We ran DFT (PBEsol) on rhombohedral ordered Ga0.75Al0.25As0.75Sb0.25 [R3m] and found that its mean atomic volume is 24.2 Å³/atom.

When hexagonal silver aluminum oxide [P63/mmc] is calculated with BEEF-vdW, the mean atomic volume is 11.5 Å³/atom. Experimentally, it has a volume of 11.09 Å³/atom (diffraction).

When rhombohedral Bi3 Ga5 P1 Sb1 [R3m] is calculated with HSE06 hybrid DFT, the mean atomic volume is 28.9 Å³/atom.

We ran HSE06 hybrid DFT on rhombohedral Li4RaSb2 (lithium radium antimonide) [R-3m] (-1% biaxial strain in the (0001) plane) and found that its mean atomic volume is 25.0 Å³/atom.